Formula; Symmetry; System; expt.; Theory; Remark; ω_max(Γ) [cm^-1]
Li2RhIn; F-43m; -; -; PET-OMAD-S (machine-learned potential); without LO-TO splitting; 388
OsO2; P42/mnm; -; highest zone-centre phonon 725 cm⁻¹ (single crystal, 295 K, Raman); DFT (PBEsol); without LO-TO splitting; 742
PbHgO2; R-3m; -; -; DFT (PBEsol); without LO-TO splitting; 621
c-boron arsenide; -; 9 GPa; BAs (zinc blende, F-43m) at ambient pressure: highest zone-centre phonon 697.7 cm⁻¹ (single crystal, Raman spectroscopy); DFT (PBEsol); without LO-TO splitting; 734
TiMo3Al2C2; P3m1; -; -; DFT (PBEsol); without LO-TO splitting; 695
sphalerite (zinc(II) sulfide); -; -; highest zone-centre phonon 278 cm⁻¹ (at 16 K, by Raman scattering); DFT (LDA); without LO-TO splitting; 293
lutetium oxyfluoride (LuOF); R-3m; -; -; PET-OMAD-S (machine-learned potential); without LO-TO splitting; 437
ZrWAlC; P63mc; -; -; MACE-MPA-0 (machine-learned potential); without LO-TO splitting; 470
B2 PdCu; Pm-3m; +2.4% biaxial strain in the (001) plane, other dimensions held; -; DFT (PBEsol); without LO-TO splitting; 202
zinc blende beryllium sulphide; F-43m; uniaxially strained by -3% along [111]; -; PET-OMAD-S (machine-learned potential); without LO-TO splitting; 605
NiAgAl; I4mm; -; -; DFT (PBEsol); without LO-TO splitting; 299
B3 beryllium selenide; -; -; BeSe (F-43m): highest zone-centre phonon 501 cm⁻¹ (film, Raman scattering); PET-OMAD-S (machine-learned potential); without LO-TO splitting; 507
B6O; R-3m; -1% biaxial strain in the (0001) plane; -; DFT (PBEsol); without LO-TO splitting; 1167
CaCu2Si2; I4/mmm; -; -; PET-OMAD-S (machine-learned potential); without LO-TO splitting; 433
AlB2-type zirconium diboride; -; -; -; PET-OMAD-S (machine-learned potential); without LO-TO splitting; 740
titanium difluoride (TiF2); Fm-3m; -; -; DFT (PBEsol); without LO-TO splitting; 367
ordered In0.5Al0.5N; R3m; -; -; DFT (PBEsol); without LO-TO splitting; 770
InAuPtSn; P3m1; -; -; DFT (PBEsol); without LO-TO splitting; 185
Sc2In; P63/mmc; -; -; PET-OMAD-S (machine-learned potential); without LO-TO splitting; 222
ordered Sc0.5In0.25Ga0.25N; Cmmm; -; -; DFT (PBEsol); without LO-TO splitting; 628
MgO; Fm-3m; +2% biaxial strain in the (110) plane; unstrained MgO (rocksalt, Fm-3m): highest zone-centre phonon 396 cm⁻¹ (single crystal, 300 K, infrared spectroscopic ellipsometry); DFT (PBEsol); without LO-TO splitting; 378
AgAuI2; I4/mcm; -; -; DFT (PBEsol); without LO-TO splitting; 155
rock salt sodium fluoride; -; uniaxially strained by -2% along [110]; unstrained NaF (Fm-3m): highest zone-centre phonon 250.5 cm⁻¹; DFT (PBEsol); without LO-TO splitting; 262
rock-salt SrO; Fm-3m; -; highest zone-centre phonon 224 cm⁻¹; PET-OMAD-S (machine-learned potential); without LO-TO splitting; 195